Computed values

- zircon-type EuO4V: r²SCAN formation energy per atom -3.0 eV/atom
- Nb3Br8 (R-3m): r2SCAN+D4 formation energy per atom -1.1 eV/atom
- C14 Mn2Ti: vdW-DF-cx formation energy per atom -0.3 eV/atom [experiment: formation enthalpy = -0.3 eV per atom (give or take 0.023, at 298 K, by drop calorimetry)]
- BeBr2 (Ibam): PBE formation energy per atom -1.0 eV/atom [experiment: formation enthalpy = -353.5 kJ/mol (298.15 K)]
- triclinic B4Be4Na2O11 (P1): PBE0 formation energy per atom -2.6 eV/atom
- rhombohedral CsGeI3 (R3m): optB88-vdW formation energy per atom -0.9 eV/atom
- hexagonal IrSnZr (P-62c): rev-vdW-DF2 formation energy per atom -0.8 eV/atom
- orthorhombic C6CrO6 (Pnma): vdW-DF2 formation energy per atom -0.9 eV/atom
- CeN (Fm-3m): PET-OMATPES (a learned potential that was trained on r2SCAN), at its own relaxed structure and not DFT's formation energy per atom -1.7 eV/atom [experiment: formation enthalpy = -326 kJ/mol (rock salt)]
- stannite Cu2CdSnSe4 (I-42m): r2SCANh formation energy per atom -0.5 eV/atom
- cerussite (CO3Pb) (Pnma): r2SCAN, corrected for spin-orbit coupling formation energy per atom -1.4 eV/atom [experiment: formation enthalpy = -700 kJ/mol (cerussite, 298 K)]
- hexagonal Ba3NiO9Sb2 (P63mc): PBE+D3 formation energy per atom -2.0 eV/atom
- C14 Laves phase NbFe2 (P63/mmc): vdW-DF3-opt2 formation energy per atom -0.2 eV/atom [experiment: formation enthalpy = -14.7 kcal/mol (298 K)]
- C15 Laves phase CeIr2: vdW-DF2 formation energy per atom -0.9 eV/atom
- trigonal Cl2Cu3H6MgO6 (P-3m1): LDA formation energy per atom -1.3 eV/atom
- orthorhombic perovskite LaO3Sc: r2SCAN+D3 formation energy per atom -3.9 eV/atom